Computed values

La2Mo2C3 in C2/m, +3% biaxial strain in the (100) plane, other dimensions held | optB88-vdW (remark: doubtful: the average over energy may be far from the value at the Fermi level itself, and can even change the other way) | density of states within about 0.2 eV of the Fermi level: 0.468 states/eV per atom
TaAlGe in I4mm, no. 107, on the lattice of WAlGe | DFT (PBEsol) | density of states within about 0.2 eV of the Fermi level: 0.772 states/eV per atom | mean Fermi velocity: 3.721 10⁵ m/s
WPt6Sn in P4/mmm | r2SCAN meta-GGA | density of states within about 0.2 eV of the Fermi level: 0.791 states/eV per atom
Mo2Ni in I4/mcm, no. 140, -0.8% biaxial strain in the (001) plane | DFT (PBEsol) | density of states within about 0.2 eV of the Fermi level: 1.042 states/eV per atom | energy relative to the unstrained cell: 2.470 meV/atom | mean in-plane stress, positive in tension: -3.470 GPa
Ti5Pt in Cmmm, +2% uniaxial strain along [010] | v2-sregTM | density of states within about 0.2 eV of the Fermi level: 1.190 states/eV per atom
InTe2 in P-3m1, +1% biaxial strain in the (10-10) plane, other dimensions held | HSE06 hybrid DFT | density of states within about 0.2 eV of the Fermi level: 0.519 states/eV per atom | mean Fermi velocity: 7.950 10⁵ m/s
HfTaNbWC4 in Cm, no. 8, -1.5% uniaxial strain along [001] | r2SCAN meta-GGA | density of states within about 0.2 eV of the Fermi level: 0.295 states/eV per atom | energy relative to the unstrained cell: 4.095 meV/atom | uniaxial stress, positive in tension: -7.805 GPa
TaIrCo2 in Amm2, no. 38 | vdW-DF-C09 | density of states within about 0.2 eV of the Fermi level: 0.815 states/eV per atom
Ba2FeCoO6 in Fm-3m, no. 225 | DFT (PBEsol) | density of states within about 0.2 eV of the Fermi level: 0.485 states/eV per atom | spin polarisation near the Fermi level: -57.78 % | shear modulus (Hill average): 89.30 GPa | Young's modulus (Hill average): 223.1 GPa | elastic constant C11: 230.0 GPa | elastic constant C12: 107.5 GPa
ZnRhSi2 in P4/nmm, no. 129, +4.5% uniaxial strain along [010], other dimensions held | mBEEF | density of states within about 0.2 eV of the Fermi level: 0.300 states/eV per atom
AgZrP2 in P4/nmm, no. 129 | DFT (PBEsol) | density of states within about 0.2 eV of the Fermi level: 0.358 states/eV per atom
WCo4Au4 in Cm | DFT (PBEsol) | density of states within about 0.2 eV of the Fermi level: 0.964 states/eV per atom | spin polarisation near the Fermi level: -42.06 % | largest spin moment on one atom: 1.636 μB
TaIr2 in Cmmm, -4.5% uniaxial strain along [100], other dimensions held | r2SCAN meta-GGA | density of states within about 0.2 eV of the Fermi level: 0.441 states/eV per atom | energy relative to the unstrained cell: 52.25 meV/atom | uniaxial stress, positive in tension: -24.99 GPa
Ta2GaGe in P63/mmc, no. 194 | WC | density of states within about 0.2 eV of the Fermi level: 0.580 states/eV per atom
GePb8C in R3m, no. 160 | r2SCAN meta-GGA | density of states within about 0.2 eV of the Fermi level: 0.324 states/eV per atom
Zr3Ni2Si3Ge in Cm, no. 8 | r2SCAN-L | density of states within about 0.2 eV of the Fermi level: 0.383 states/eV per atom
TaMoCN in R-3m, no. 166 | r2SCAN meta-GGA | density of states within about 0.2 eV of the Fermi level: 0.364 states/eV per atom
Co3Ni in P-6m2, no. 187, at 16 GPa | AM05 | density of states within about 0.2 eV of the Fermi level: 0.943 states/eV per atom | mean Fermi velocity: 3.069 10⁵ m/s | spin polarisation near the Fermi level: -62.37 % | largest spin moment on one atom: 1.531 μB
Pt2Si3 in P63/mmc, no. 194 | HSE06 hybrid DFT | density of states within about 0.2 eV of the Fermi level: 0.207 states/eV per atom
Nb3CrAl2C2 in P3m1, no. 156 | vdW-DF2 | density of states within about 0.2 eV of the Fermi level: 0.433 states/eV per atom
LuNiGa5 in P4/mmm, no. 123, +3% biaxial strain in the (001) plane | r2SCAN+SOC | density of states within about 0.2 eV of the Fermi level: 0.354 states/eV per atom | energy relative to the unstrained cell: 15.10 meV/atom | mean in-plane stress, positive in tension: 4.725 GPa
NiPd3Te6 in R3m, no. 160 | DFT (PBEsol) | density of states within about 0.2 eV of the Fermi level: 0.432 states/eV per atom
Ge3Se4 in C2/m, no. 12 | DFT-LDA | density of states within about 0.2 eV of the Fermi level: 0.369 states/eV per atom
Cu3Au-type CrPt3, -3% biaxial strain in the (110) plane | r2SCAN meta-GGA | density of states within about 0.2 eV of the Fermi level: 1.012 states/eV per atom | mean Fermi velocity: 3.732 10⁵ m/s | spin polarisation near the Fermi level: 50.55 % | largest spin moment on one atom: 2.882 μB; vs lab value: unstrained CrPt3 (Pm-3m): ordered moment = 2.88 μB (for Cr, polarized neutron diffraction)
VSTe in I212121, no. 24, on the lattice of SnSTe | AM05 | density of states within about 0.2 eV of the Fermi level: 0.845 states/eV per atom | spin polarisation near the Fermi level: 99.99 % | largest spin moment on one atom: 1.235 μB
Mo2Si in P-31m, no. 162, +1.5% biaxial strain in the (0001) plane | DFT (PBEsol) | density of states within about 0.2 eV of the Fermi level: 0.448 states/eV per atom | energy relative to the unstrained cell: 3.035 meV/atom | mean in-plane stress, positive in tension: 2.071 GPa
Ca3Cd2AsP3 in Cm, no. 8 | LAK | density of states within about 0.2 eV of the Fermi level: 0.040 states/eV per atom
MgYRh2Sn2 in P-3m1, no. 164, on the lattice of MgYRh2Ge2 | MS0 | density of states within about 0.2 eV of the Fermi level: 0.385 states/eV per atom
NbPt3 in Pm-3m, -1.5% uniaxial strain along [001] | r2SCAN meta-GGA | density of states within about 0.2 eV of the Fermi level: 1.276 states/eV per atom | mean Fermi velocity: 2.618 10⁵ m/s | energy relative to the unstrained cell: 2.059 meV/atom | uniaxial stress, positive in tension: -2.884 GPa
Ti2Co3Ni2Al3 in P4mm, at 6 GPa | DFT (PBEsol) | density of states within about 0.2 eV of the Fermi level: 0.764 states/eV per atom
Hg2Cd2S3Te in P4mm | r2SCAN meta-GGA | density of states within about 0.2 eV of the Fermi level: 0.150 states/eV per atom
MoRu3 in Pmm2, no. 25, +1% uniaxial strain along [010] | DFT-LDA | density of states within about 0.2 eV of the Fermi level: 0.928 states/eV per atom | mean Fermi velocity: 4.539 10⁵ m/s